r2SCAN+rVV10 gives C10H16ClNO4 (P21/m) a CBM effective mass of 2.80 m0.
r2SCAN+rVV10 predicts that BiBr8Na2Sn (P2/m) has a CBM effective mass of 2.70 m0.
DFT (r2SCAN) predicts that As3Li3Mg5Sn (R3m) has a CBM effective mass of 0.31 m0.
r2SCAN+rVV10 predicts that C2FKO4Sn (P2_1/c) has a CBM effective mass of 3.40 m0.
DFT (r2SCAN) gives CLa2N2O4Si (P-1) a CBM effective mass of 9.50 m0.
r2SCAN+U gives LaO6Sr2W (P-1) a CBM effective mass of 1.20 m0.
DFT (r2SCAN) predicts that CuKNa2O2 (I4mm) has a CBM effective mass of 0.79 m0.
DFT (r2SCAN) predicts that Ag6O6Te (R-3) has a CBM effective mass of 0.58 m0.
r2SCAN+rVV10 predicts that HfRb2S4 (Pbca) has a CBM effective mass of 3.00 m0.
DFT (r2SCAN) predicts that Cl4H3Rb (R-3c) has a CBM effective mass of 0.47 m0.
DFT (r2SCAN) predicts that melilite-type Na2O7V2Zn has a CBM effective mass of 17.00 m0.
r2SCAN+rVV10 gives ZrSeS (P63mc) a CBM effective mass of 0.75 m0.
r2SCAN+rVV10 gives Cs3CuS9Te (Cmce) a CBM effective mass of 2.90 m0.
r2SCAN+rVV10 predicts that C15H12ClN3O (P-1) has a CBM effective mass of 9.90 m0.
DFT (r2SCAN) gives K2SrCr2O8 (R-3m) a CBM effective mass of 4.50 m0.
r2SCAN+rVV10 gives Cs2AgYCl6 (Fm-3m) a CBM effective mass of 1.10 m0.
r2SCAN+rVV10 gives La3ZnGaSe7 (P63) a CBM effective mass of 0.67 m0.
DFT (r2SCAN) gives O6Rb2SnY2 (C2/m) a CBM effective mass of 0.48 m0.
DFT (r2SCAN) predicts that Cd2HfO6Pb (R3) has a CBM effective mass of 0.27 m0.
DFT (r2SCAN) predicts that MgS5SnSr2 (Cmc2_1) has a CBM effective mass of 0.32 m0.
r2SCAN+rVV10 gives Rb3KIn2Br6 (C2/m) a CBM effective mass of 0.60 m0.
r2SCAN+rVV10 gives CuI (P-3m1) a CBM effective mass of 0.25 m0. In experiments on CuI (F-43m), the electron mass is 0.3 m_e (from emission band temperature shift, exciton-electron collision emission).
r2SCAN+rVV10 gives Cl4CsPbRb (I4mm) a CBM effective mass of 0.43 m0.
r2SCAN+rVV10 predicts that GdRbSe3Zn (Cmcm) has a CBM effective mass of 4.60 m0.
DFT (r2SCAN) gives B8BaCu8O24Sr3 (P222) a CBM effective mass of 3.10 m0.
DFT (r2SCAN) predicts that cubic spinel CuIn5S8 has a CBM effective mass of 0.14 m0. In experiments on CuIn5S8 (alloy, Fd-3m), the electron mass is 0.2 m_e (fit to temperature-dependent Hall data).
DFT (r2SCAN) predicts that lenaite (AgFeS2) has a CBM effective mass of 1.40 m0.
r2SCAN+rVV10 gives P2Pd3S2Se6 (P-3m1) a CBM effective mass of 0.47 m0.
r2SCAN+rVV10 gives CsAgScCl5 (C2/c) a CBM effective mass of 1.50 m0.
DFT (r2SCAN) predicts that AsBePSn (Cc) has a CBM effective mass of 0.35 m0.
DFT (r2SCAN) gives In2O7Si2 (C2/m) a CBM effective mass of 0.39 m0.
r2SCAN+rVV10 gives AlBa3P3 (Cmce) a CBM effective mass of 0.76 m0.